Computed values

GeS [Cmcm]
functional: r2SCAN+rVV10
hole effective mass mh* harmonically averaged over directions: 0.134 mₑ
expt.: GeS (orthorhombic layered, Pnma): hole mass 1.59 m_e (along b, 77 K, ARPES)

ordered W0.75Mo0.25O3 [Amm2, #38], under uniaxial strain of -1.2% in the [010] direction
functional: r2SCAN
remark: doubtful
hole effective mass mh* harmonically averaged over directions: 1.594 mₑ